rhombohedral Al2NP (No. 160); HSE06+D3(BJ); calculated smallest direct gap: 0.318 eV
tetragonal AgNi2AlTe4 (No. 121); MACE-MPA-0 (machine-learned potential); second-order elastic constant C44: 22.30 GPa; Poisson's ratio (Voigt–Reuss–Hill average): 0.358; polycrystalline longitudinal elastic wave velocity vl: 3.692 km/s; speed of sound (shear waves, polycrystal): 1.737 km/s; ΘD (elastic): 193.3 K
trigonal GeC (germanium carbide) (No. 156), -3% biaxial strain in the (0001) plane; rev-vdW-DF2; volume: 12.1 Å^3/atom
orthorhombic Ba3Zn2Ge2 (No. 71); LDA; calculated bandgap: 0.00 eV
EuCoZn3 (Pm-3m); rev-vdW-DF2+U+SOC; calculated bandgap: 0.00 eV
CaAuSb (P63mc), +0.8% biaxial strain in the (10-10) plane; LAK; D(E) averaged from about 0.2 eV below to about 0.2 eV above EF: 0.046 states/eV per atom
La2MnPd3P4 (P-4m2); SCAN+rVV10 (remark: not the ground state); volume: 17.8 Å^3/atom
TiRuFeAl (F-43m); PET-OMat-S (machine-learned potential); bulk modulus K: 181 GPa
orthorhombic IrNiPd4 (No. 38), +0.75% biaxial strain in the (001) plane; r2SCAN; D(E) averaged from about 0.2 eV below to about 0.2 eV above EF: 1.054 states/eV per atom; spin polarization P close to the Fermi level: -24.99 %; largest on-site spin moment: 1.186 μB
monoclinic TeSO4 (No. 15); HSE06+D3; cell length a: 7.870 Å; unit cell dimension b: 12.61 Å; length of lattice vector c: 5.223 Å; ρ_calc: 3.078 g/cm^3; mean nearest-neighbour distance: 1.661 Å; conventional-cell β: 111.4 degrees
hexagonal Ba5Ga5Sn (No. 187), +2.4% biaxial strain in the (0001) plane; r2SCAN; cell length a: 6.214 Å; length of lattice vector c: 10.66 Å; ρ_calc: 5.376 g/cm^3; mean nearest-neighbour distance: 3.136 Å; shortest Ba–neighbor distance in the first coordination shell: 3.499 Å; longest center-to-vertex distance in the Ba coordination polyhedron: 4.369 Å; vs experiment: unstrained Ba5Ga5Sn (P-6m2): a = 5.995, c = 10.86 Å (diffraction)
monoclinic TaW3C2N2 (No. 8), -0.8% uniaxial strain along [001]; PBEsol; calculated bandgap: 0.00 eV
monoclinic HfTi2Se6 (No. 12); PBEsol; D(E) averaged from about 0.2 eV below to about 0.2 eV above EF: 0.491 states/eV per atom
orthorhombic Al5GaP5As (No. 25), +2.25% shear strain between [001] and [010]; HSE12s; conduction-band effective mass: 0.31 m0
Cs4Pd2Te3Se (C2/m), Cm order with 0% unlike pairs; HSE06; volume: 37.2 Å^3/atom
hexagonal Sc3Sb2Te (No. 194), +1% uniaxial strain along [1-100]; PBEsol; volume: 24.7 Å^3/atom
monoclinic Hf8Pd4As3P (No. 8); r2SCAN; formation energy: -0.88 eV/atom
WCo2 (C2/m); optB86b-vdW; calculated bandgap: 0.00 eV
rhombohedral Sc8Si4TeSe3 (No. 166); B1WC; volume: 20.5 Å^3/atom
monoclinic Bi5GeS5 (No. 12); TM; D(E) averaged from about 0.4 eV below to about 0.4 eV above EF: 0.368 states/eV per atom
monoclinic Y3ScGa2Se6 (No. 8), +1.6% biaxial strain in the (100) plane, other dimensions held; HSE06; D(E) averaged from about 0.4 eV below to about 0.4 eV above EF: 0.401 states/eV per atom; strain-induced change in total energy: 4.735 meV/atom; average in-plane stress (σxx + σyy)/2 (tensile > 0): 1.899 GPa
trigonal Nb2Co (No. 164), -3% biaxial strain in the (0001) plane; r2SCAN; D(E) averaged from about 0.2 eV below to about 0.2 eV above EF: 0.747 states/eV per atom; spin polarization P close to the Fermi level: 32.42 %; largest on-site spin moment: 1.414 μB
orthorhombic SnSi3 (No. 59); PBEsol; calculated smallest direct gap: 0.319 eV
orthorhombic vanadium pentoxide (No. 59); vdW-DF-C09; conduction-band effective mass: 2.42 m0